{"formula": "CaReB4 (calcium rhenium boride)", "sg": "Pbam, orthorhombic", "xc": "Meep, on r2SCAN with the gap of HSE06", "image contrast of the mask's dense lines [%]": 96.8, "mask's best-focus shift between two pitches [nm]": 5.1}
{"formula": "Bi2NiMnO6 (bismuth nickel manganese oxide)", "sg": "C2/c, monoclinic", "xc": "r2SCAN+U", "vertical energy gap from the conduction band edge to the next band up [eV]": 0.74, "smallest separation ΔE_min to the next band for near-edge hole states [eV]": 0.00, "hole effective mass in the lightest direction [m₀]": 1.44, "maximum eigenvalue of the hole effective-mass tensor [m₀]": 4.98, "depth of the highest opposite-spin valence state below the valence band maximum [eV]": 0.08, "separation ΔE between the top valence band and the next lower band at the hole band edge [eV]": 0.24}
{"formula": "HfMo3O8 (hafnium molybdenum oxide)", "sg": "P3m1, trigonal", "xc": "DFT (r2SCAN)", "enthalpy of formation [eV atom⁻¹]": -2.50}
{"formula": "AcOF", "sg": "F-43m, cubic", "case": "temperature: 300", "xc": "DFT (r2SCAN)", "c-axis κ_lat at 300 K from first-principles Boltzmann transport (r²SCAN) [W m⁻¹ K⁻¹]": 12.19}
{"formula": "Fe3AlTe2 (iron aluminum telluride)", "sg": "P6_3/mmc, hexagonal", "xc": "DFT-PBEsol", "enthalpy of formation [eV atom⁻¹]": -0.15}
{"formula": "V3WS6 (vanadium tungsten sulfide)", "sg": "P6_322, hexagonal", "xc": "r2SCAN+rVV10", "volume [A^3/atom]": 16.4}
{"formula": "Zn2GeO4", "sg": "R-3, rhombohedral", "case": "temperature: 300", "xc": "Boltzmann equation in PET-MAD, on a structure that the potential relaxed and DFT didn't", "relative coherence contribution to the lattice thermal conductivity at 300 K (BTE, machine-learned potential) [%]": 10.91, "proportion of heat-carrying phonon scattering due to 4-phonon interactions at 300 K (Peierls-Boltzmann equation, machine-learning force field) [%]": 8.7, "phonon MFP at 50% of cumulative κL at 300 K from the Boltzmann transport equation with an MLIP [nm]": 48.9, "lattice contribution to the a-axis thermal conductivity at 300 K (MLFF + BTE) [W m⁻¹ K⁻¹]": 3.87, "b-axis lattice thermal conductivity at 300 K (machine-learned interatomic potential, phonon BTE) [W m⁻¹ K⁻¹]": 3.87, "c-axis lattice thermal conductivity at 300 K from the Boltzmann transport equation with a machine-learned potential [W m⁻¹ K⁻¹]": 6.97}
{"formula": "PaSn4", "sg": "I4/m", "xc": "DFT-PBEsol", "volume [A^3/atom]": 24.8}
{"formula": "Ba6CoSc2Ta3O18", "sg": "P-3m1, trigonal", "xc": "the Bethe-Salpeter equation (on r2SCAN's bands)", "BSE-calculated electron–hole binding energy of the lowest-lying spin-singlet exciton [eV]": 1.882, "exciton singlet–triplet splitting [meV]": 684.1}
{"formula": "Tb2Co2GeC", "sg": "Immm, orthorhombic", "xc": "DFT (r2SCAN)", "remark": "4f moments left out", "magnetic moment [Bohr magnetons per atom]": 0.00}
{"formula": "Y5Ge13", "sg": "Cmme", "case": "wavelength: 633, thickness: 10", "xc": "DFT (r2SCAN)", "mean absorption cross section per unit volume of a small sphere in water at wavelengths from 400 to 700 nm [μm² per μm³]": 13.6, "mean absorption cross section per unit volume of a small sphere in water at wavelengths from 700 to 1350 nm [μm² per μm³]": 3.9, "average interband ε2 from 800 to 2500 nm": 47.9}
{"formula": "Ti8O13 (titanium oxide)", "sg": "R-3, rhombohedral", "xc": "HSE06, on the structure from r2SCAN+U, of the electrons alone, at long wavelengths", "birefringence magnitude": 0.047, "optical index n": 2.307}
{"formula": "LaCuW2O8 (lanthanum copper tungsten oxide)", "sg": "P-1, triclinic", "xc": "hybrid DFT (HSE06)", "calculated band gap [eV]": 2.70}
{"formula": "YWB4 (yttrium tungsten boride)", "sg": "Cmmm, orthorhombic", "case": "(021) face", "xc": "r2SCAN+rVV10", "E_vac − EF [eV]": 3.56}
{"formula": "Sr3NdGe4O12", "sg": "P4/mmm, tetragonal", "xc": "r2SCAN+rVV10", "enthalpy of formation [eV atom⁻¹]": -2.55}
{"formula": "InGa3N4 (indium gallium nitride)", "sg": "Cm, monoclinic", "xc": "hybrid DFT (HSE06)", "calculated band gap [eV]": 2.21, "experiment": "In0.25Ga0.75N (alloy, wurtzite, P63mc): band gap = 2.71 eV (film, spectroscopic ellipsometry)"}
{"formula": "MgGeN2", "sg": "Pmc2_1, orthorhombic", "xc": "hybrid DFT (HSE06)", "calculated band gap [eV]": 3.42, "experiment": "MgGeN2 (Pna21): band gap = 4.28 eV (film, optical transmittance)"}
{"formula": "AgTcO4 (silver technetium oxide)", "sg": "I4_1/amd, tetragonal", "xc": "r2SCAN+rVV10", "volume [A^3/atom]": 15.0, "experiment": "AgTcO4 (I41/a): volume = 13.84 Å³/atom (100 K, diffraction)"}
{"formula": "WSeS", "sg": "P-6m2, hexagonal", "xc": "r2SCAN+rVV10", "volume [A^3/atom]": 19.4}
{"formula": "ZrNi2Al4Si (zirconium nickel aluminum silicide)", "sg": "I4/mmm, tetragonal", "case": "(114) face, no spin", "xc": "r2SCAN+rVV10", "E_vac − EF [eV]": 4.57}
{"formula": "CuNOF4", "sg": "P2_1/m, monoclinic", "xc": "r2SCAN+rVV10", "calculated density [g/cm³]": 3.41, "E_hull (compound itself excluded from the hull) [meV atom⁻¹]": -34, "E_coh per atom [eV atom⁻¹]": 3.41}
{"formula": "La2NiCu3Si4 (lanthanum nickel copper silicide)", "sg": "P-4m2, tetragonal", "xc": "r2SCAN, from the optical spectrum", "ħω_p (Drude) [eV]": 4.87}
{"formula": "Cu3InTe2I2", "sg": "P-4m2, tetragonal", "xc": "DFT (r2SCAN)", "calculated density [g/cm³]": 5.84, "E_hull (compound itself excluded from the hull) [meV atom⁻¹]": 34, "E_coh per atom [eV atom⁻¹]": 2.92}
{"formula": "CuPdO2 (copper palladium oxide)", "sg": "Pmmm, orthorhombic", "case": "temperature: 300", "xc": "Boltzmann equation in r2SCAN+U", "remark": "without scattering by electrons or spins", "r2SCAN+U direction-averaged lattice thermal conductivity κL at 300 K [W m⁻¹ K⁻¹]": 49.6, "smallest principal value of the lattice thermal conductivity tensor at 300 K from the Boltzmann transport equation with r²SCAN+U [W m⁻¹ K⁻¹]": 35.78, "ratio of κph along the most conductive direction to that along the least conductive (300 K, Boltzmann equation, r²SCAN+U)": 1.98}